Computed values

| crystal | symmetry | system | functional | remark | result | lab value |
|---|---|---|---|---|---|---|
| orthorhombic MgSiO$_3$ perovskite (001) surface | - | d$_{slab}$ = 7.1 Å | PBEsol | - | electron affinity 3.25 eV | - |
| TiNbMo2 | Imm2 | (010) surface, 8.8 Å film | PBE | doubtful: it includes the strain energy of another functional's geometry | surface energy 2.37 J/m2 | - |
| AuAg$_3$ | - | (0001)-oriented film, around 9 angstroms thick, outermost silver swapped out for palladium | PBE | doubtful | density of states within about 0.2 eV of the Fermi level 0.404 states/eV per atom | - |
| MoN | P63/mmc | neutral Mo vacancy (site 1 of 2), 32-atom cell, N-rich | PBE | - | defect formation energy 0.22 eV | - |
| CaBaZr$_2$O$_6$ | Amm2 | - | r2SCAN | - | calculated band gap 3.93 eV | - |
| L12-ordered Au$_3$Ag | - | - | PET-OMAD-S (machine-learned potential) | - | volume 16.8 Å³/atom | - |
| Ga$_2$Al$_2$P$_3$As | Amm2 | neutral Va$_{\mathrm{As}}$, 32 atoms per supercell | PBEsol | doubtful | net spin moment of the cell 0.222 μB; largest spin moment on one atom 0.030 μB | - |
| ZrSn2PtSe8 | P2/m | - | PET-MAD-S 1.6+D3(BJ) (machine-learned potential) | without LO-TO splitting | top optical phonon 238 cm-1 | - |
| orthorhombic BaTiO$_3$ | - | neutral O$_{\mathrm{i}}$, 30-atom host supercell, chemical potentials taken from the elemental phases | r2SCAN | doubtful: it includes the strain energy of another functional's geometry | defect formation energy 1.45 eV | - |
| antifluorite K$_2$S | - | neutral Va$_{\mathrm{K}}$, 24 atoms per supercell | WC | - | net spin moment of the cell 0.999 μB; largest spin moment on one atom 0.182 μB | - |
| ordered In₀.₂₅Ga₀.₂₅Al₀.₅N | I4̄, no. 82 | (100) face, 9.1 Å thick film | HSEsol | - | calculated smallest direct gap 1.240 eV | - |
| Mo2TeS3 | Cm | - | PBE+D3(BJ) | - | hole mass (harmonic mean over directions) 0.912 m_e | - |
| LaY3N4 | Cmmm | neutral La vacancy, 32-atom cell | PBEsol | - | mean outward shift of the defect site's first shell of neighbours 0.161 Å; largest shift of a host atom 0.179 Å | - |
| WMo$_2$S$_6$ | - | neutral Va$_{\mathrm{W}}$ in a sheet, 36 atoms per supercell | PBEsol | - | electron affinity 5.50 eV | - |
| chalcopyrite CuGaS$_2$ | - | - | r2SCAN | - | highest zone-centre vibration of the computed cell 360.7 cm⁻¹ | - |
| WMoS$_4$ | - | In$_{\mathrm{Mo}}$ in a sheet, 16.7% In-doped, at an in-plane biaxial strain of +1% | HSE06@PBE | - | calculated gap between filled and empty levels 0.875 eV; largest spin moment on one atom 0.375 μB | - |
| Ga2CS | R3m | (11-20) surface, 3.5 Å film | HSE06@PBE | - | electron affinity 3.63 eV | - |
| SiGe$_5$N$_8$ | Pm | - | r2SCAN | - | calculated band gap 3.07 eV | - |
| HfZr3TiN5 | R3m | neutral N vacancy (site 2 of 5), 40-atom cell, from the pure elements | PBEsol | doubtful: it includes the strain energy of another functional's geometry | defect formation energy 3.43 eV | - |
| AsP | C2 | atomically thin sheet, 1L | r²SCAN+D3(BJ) | - | electron affinity 3.93 eV | - |
| Ti$_4$Mo$_4$C$_5$ | Cm | Mg$_{\mathrm{Ti}}$ (site 2 of 3), on 1 of 8 sublattice sites | PBE | - | substitution energy 1.79 eV | - |
| rhombohedral GeSe | - | - | rev-vdW-DF2 | - | energy of formation -0.27 eV/atom | GeSe (Pnma): formation enthalpy -50.3 kJ/mol, or -0.26066 eV/atom (298.15 K) |
| GaSe | - | sheet | PBE | - | ionization energy 5.57 eV | - |
| rock-salt CaSe | Fm$\bar{3}$m | - | r2SCAN | - | calculated widest gap near the Fermi level 2.526 eV; calculated gap between filled and empty levels 2.526 eV | band gap 3.85 eV (NaCl structure, 2 K, indirect, X-Gamma) |
| Sr2Co2O5 | P4/mmm | N substituting for O (site 2 of 2), 10% N | PBEsol | - | density of states within about 0.4 eV of the Fermi level 0.610 states/eV per atom; spin polarisation near the Fermi level -51.14 %; net spin moment of the cell 10.54 μB; largest spin moment on one atom 2.009 μB | - |
| RuNiAl$_2$ | P4/mmm | - | PBE | - | density of states within about 0.4 eV of the Fermi level 0.367 states/eV per atom | - |
| CdP$_2$ | I4$_1$22 | - | PBEsol | - | volume 21.7 Å³/atom | CdP2 (Pna21): volume 23.07 Å³/atom (diffraction) |
| AlB2-type TaB$_2$ | - | Pb$_{\mathrm{Ta}}$, on 1 of 8 sublattice sites | LDA | doubtful: it includes the strain energy of another functional's geometry | substitution energy 8.79 eV | - |
| InAl$_2$Ga$_3$N$_6$ | P1 | - | PBEsol | - | density 5.480 g/cm³; mean distance to the nearest neighbour 1.924 Å; lattice constant a 5.568 Å; lattice constant b 5.570 Å; lattice constant c 6.119 Å; mean distance from Ga to its 4 nearest neighbours 1.959 Å | - |
| WMo2AlN4 | P1 | C substituting for N (next to 1 Mo and 2 W), 1 in 12 | PET-OMAD-S (machine-learned potential) | - | substitution energy 1.42 eV | - |
| MnPdGe | - | (10$\bar{1}$0)-oriented film, around 10 angstroms thick, outermost palladium swapped out for nickel | r2SCAN | - | work function 4.48 eV | - |
| LaNbInC | P6$_3$mc | Al$_{\mathrm{In}}$, 25% Al substitution | revPBE | - | density of states within about 0.4 eV of the Fermi level 0.664 states/eV per atom | - |